hybrid DFT (HSE06) run on LaHBrF (R-3m) finished: calculated least direct gap = 5.75 eV, calculated band gap with spin-orbit coupling = 5.34 eV, density = 4.77 g/cm³, energy above competing phases = 28 meV/atom
hybrid DFT (HSE06) run on ZnGa2SnAs4 (I-42m) finished: calculated least direct gap = 1.03 eV, calculated band gap with spin-orbit coupling = 0.92 eV
hybrid DFT (HSE06) run on Bi3InS6 (P21/m) finished: calculated least direct gap = 1.81 eV, calculated band gap with spin-orbit coupling = 1.41 eV
r2SCANh run on PbTeSe3 (P2_1/c, no. 14) finished: calculated least direct gap = 1.88 eV, calculated band gap with spin-orbit coupling = 1.69 eV, density = 5.99 g/cm³, energy above competing phases = 40 meV/atom
hybrid DFT (HSE06) run on Tm6WO12 (R-3, no. 148) (remark: 4f levels left out) finished: calculated least direct gap = 4.51 eV
hybrid DFT (HSE06) run on Cd2ZnTe2Se (Imm2, no. 44) finished: calculated least direct gap = 1.39 eV, calculated band gap with spin-orbit coupling = 1.18 eV, density = 5.59 g/cm³, energy above competing phases = 46 meV/atom
hybrid DFT (HSE06) run on LaSbS3 (P2_1/c, no. 14) finished: calculated least direct gap = 2.51 eV
hybrid DFT (HSE06) run on MgAlH5 (C222_1, no. 20) finished: calculated least direct gap = 4.61 eV, density = 1.51 g/cm³, energy above competing phases = 9 meV/atom
hybrid DFT (HSE06) run on Al2Si2O7 (P2_1/c, no. 14) finished: calculated least direct gap = 7.17 eV
hybrid DFT (HSE06) run on Ag4BeGe2S7 (Cc) finished: calculated least direct gap = 2.12 eV, calculated band gap with spin-orbit coupling = 2.02 eV, density = 4.56 g/cm³, energy above competing phases = 22 meV/atom
hybrid DFT (HSE06) run on HfTaN3 (Pnma, no. 62) finished: calculated least direct gap = 0.54 eV, density = 12.69 g/cm³, energy above competing phases = 72 meV/atom
hybrid DFT (HSE06) run on Mg3HgTe4 (P-43m, no. 215) finished: calculated least direct gap = 1.99 eV
r2SCANh run on CdSiN2 (Pna2_1, no. 33) finished: calculated least direct gap = 3.26 eV, calculated band gap with spin-orbit coupling = 2.72 eV, density = 5.94 g/cm³, energy above competing phases = 19 meV/atom
hybrid DFT (HSE06) run on Al6C3N2 (R-3m) finished: calculated least direct gap = 3.27 eV, density = 3.16 g/cm³, energy above competing phases = 56 meV/atom; vs measured: density 3.076 g/cm³ (X-ray density, X-ray diffraction)
DFT (r2SCAN) run on Mg2CdZnS4 (I-42m, no. 121) finished: calculated least direct gap = 2.91 eV
hybrid DFT (HSE06) run on AgSeCN (R3m, no. 160) finished: calculated least direct gap = 3.26 eV, calculated band gap with spin-orbit coupling = 2.86 eV
hybrid DFT (HSE06) run on Pb2BrCl3 (C2/m, no. 12) finished: calculated least direct gap = 4.06 eV
hybrid DFT (HSE06) run on BaCu2SnS4 (I222, no. 23) finished: calculated least direct gap = 2.01 eV, calculated band gap with spin-orbit coupling = 1.96 eV; vs measured: BaCu2SnS4 (trigonal, P31): band gap 1.96 eV, band gap 1.88 eV
hybrid DFT (HSE06) run on CsYGeS4 (P2_1, no. 4) finished: calculated least direct gap = 3.62 eV, calculated band gap with spin-orbit coupling = 3.57 eV
hybrid DFT (HSE06) run on La3Si6N11 (P4bm, no. 100) finished: calculated least direct gap = 4.28 eV, calculated band gap with spin-orbit coupling = 4.28 eV
hybrid DFT (HSE06) run on CaLaAlO4 (Cmcm, no. 63) finished: calculated least direct gap = 4.76 eV
hybrid DFT (HSE06) run on Zn2TeS (Cm, no. 8) finished: calculated least direct gap = 2.16 eV, calculated band gap with spin-orbit coupling = 2.04 eV; vs measured: ZnS0.5Te0.5 (alloy): band gap 2.36 eV
r2SCAN+rVV10 run on MgCd3Te4 (P-43m, no. 215) finished: calculated least direct gap = 1.61 eV
hybrid DFT (HSE06) run on Ba4Ta2O9 (P63/m) finished: calculated least direct gap = 5.62 eV
hybrid DFT (HSE06) run on Zn4Te3Se (I-42m, no. 121) finished: calculated least direct gap = 2.22 eV, calculated band gap with spin-orbit coupling = 1.95 eV
hybrid DFT (HSE06) run on Mg2GeO4 (Pnma, no. 62) finished: calculated least direct gap = 5.47 eV; vs measured: Mg2GeO4 (spinel, Fd-3m): optical gap 5.1 eV (film, spectroscopic ellipsometry)
r2SCAN+U run on La3VO6 (Cmc2_1, no. 36) finished: calculated least direct gap = 1.38 eV
hybrid DFT (HSE06) run on BaTi4O9 (Pmmn, no. 59) finished: calculated least direct gap = 4.71 eV
r2SCAN+rVV10 run on Rb2KInCl6 (Fm-3m, no. 225) finished: calculated least direct gap = 4.42 eV
hybrid DFT (HSE06) run on FeSi-type RuSi (P2_13, no. 198) finished: calculated least direct gap = 0.83 eV, density = 8.35 g/cm³, energy above competing phases = -105 meV/atom; vs measured: band gap 0.26 eV (electrical transport), density 8.25 g/cm³ (FeSi type)
r2SCAN+rVV10 run on Cu2MgSn3S8 (R-3m, no. 166), treated as non-magnetic finished: calculated least direct gap = 0.84 eV; vs measured: Cu2MgSn3S8 (cubic, Fd-3m): band gap 1.65 eV (powder)
hybrid DFT (HSE06) run on CuMgInTe3 (C222) finished: calculated least direct gap = 1.35 eV, calculated band gap with spin-orbit coupling = 1.12 eV